Li2FeO3 in Cmc21 by DFT-PBEsol → maximum local spin moment 2.651 Bohr magnetons
CaCuOTe in Pmmm by PBE+D4 → near-Fermi-level density of states (DOS, window half-width ≈ 0.2 eV) 0.402 states/eV per atom, Fermi velocity averaged over the Fermi surface 4.191 10⁵ m/s
HfMo2 in Fd-3m by DFT-PBEsol → crystallographic density D$_{x}$ 11.69 g cm⁻³, average nearest-neighbour interatomic distance 2.802 Å, a-axis length 7.495 Å, mean bond length between the Mo site and its 6 nearest neighbours 2.650 Å; vs measured: a = 7.555 Å (diffraction); HfMo2 (phase not stated): density 11.5 g/cm³ (approximate)
InAlO3 in Pm-3m by DFT (LDA) → ΔE$_{f}$ -2.18 eV/atom